DFT results

With HSE06 hybrid DFT, we obtain for K2Pd3Se4 [Fmmm] a calculated band gap of 1.44 eV.

Calculations on the (100) surface of CeRu2P2 [I4/mmm] (4.0 Å film) with HSE06 hybrid DFT yield a calculated band gap of 0.00 eV.

Calculations on Sn1 Ti1 Zr1 [P4/nmm] with r²SCAN+SOC yield a calculated band gap of 0.00 eV.

Calculations on O3 Sn2 Sr1 [Cmcm] with HSE06 hybrid DFT yield a calculated band gap of 1.00 eV.

Calculations on a (110) slab of Mg1 Nb1 Ti2 [P4/mmm] (film thickness 4.7 Å) with mTASK yield a calculated band gap of 0.00 eV.

Calculations on a (110) slab of Pd1 Rh2 Ti3 [P4/mmm] (film thickness 6.1 Å) with HSE06 hybrid DFT yield a calculated band gap of 0.00 eV.

Calculations on a (100) slab of gallium tantalate [C2/m] (film thickness 12.0 Å) with mTASK yield a calculated band gap of 3.42 eV. Experiment gives bulk GaTaO4 (P2/c) a band gap of 4.61 eV (powder, diffuse reflectance).

With vdW-DF-C09, we obtain for Ca1 Pd2 Sn1 [P6_3/mmc] a calculated band gap of 0.00 eV.

Calculations on a (100) slab of Ru5 Ta2 V1 [Pbam] (film thickness 10.7 Å) with DFT (PBEsol) yield a calculated band gap of 0.00 eV.

Calculations on L12 TiCo3 [Pm-3m] with EV93 (remark: doubtful) yield a calculated band gap of 0.00 eV.

Calculations on Ag1 Li1 Mo1 O4 [I-4] with HSEsol yield a calculated band gap of 4.33 eV.

With r2SCAN meta-GGA, we obtain for a (110) slab of Mo2 Rh1 V3 [P4/mmm] (film thickness 8.6 Å) a calculated band gap of 0.00 eV.

With HSE06 hybrid DFT, we obtain for a (101) slab of Nb4 Ni1 P1 [P4/mcc] (film thickness 3.8 Å) a calculated band gap of 0.00 eV.

With HSE06 hybrid DFT, we obtain for a (100) slab of Ba1 Ge3 Rh1 [I4mm] (film thickness 9.0 Å) a calculated band gap of 0.00 eV.

Calculations on a (100) slab of Ni1 Pt1 Rh1 W1 [I-4m2] (film thickness 9.5 Å) with HSE06 hybrid DFT yield a calculated band gap of 0.00 eV.

Calculations on a (10-10) slab of Ni7 Ti5 [P-3m1] (film thickness 4.1 Å) with HSE06 hybrid DFT yield a calculated band gap of 0.00 eV.

Calculations on Au1 Cs1 Se3 U1 [Cmcm] with HSE06 hybrid DFT (remark: doubtful) yield a calculated band gap of 1.79 eV.

With HSE06 hybrid DFT, we obtain for a (110) slab of Hf1 Mo1 Ni1 Ti1 [P4mm] (film thickness 11.2 Å) a calculated band gap of 0.00 eV.

Calculations on Be1 Cd3 Se2 Te2 [Cmm2] with DD-r²SCANH yield a calculated band gap of 1.95 eV.

With HSE06 hybrid DFT, we obtain for Co4 Ga3 Zn1 [P4/mmm] a calculated band gap of 0.00 eV.

With GAM, we obtain for Cd5 Se4 Te1 [I-4] a calculated band gap of 0.69 eV. Experimentally, CdSe0.8Te0.2 (alloy, P63mc) has a band gap of 1.56 eV (film, optical absorption).

With AM05, we obtain for Ag1 Cu2 I4 [C2] a calculated band gap of 0.00 eV.

With HISS, we obtain for a (001) slab of Ag8 Pt1 [I4/mmm] (film thickness 8.0 Å) a calculated band gap of 0.00 eV.

Calculations on a (100) slab of Co1 Cu1 Pt1 [I4mm] (film thickness 6.7 Å) with HSE06 hybrid DFT yield a calculated band gap of 0.00 eV.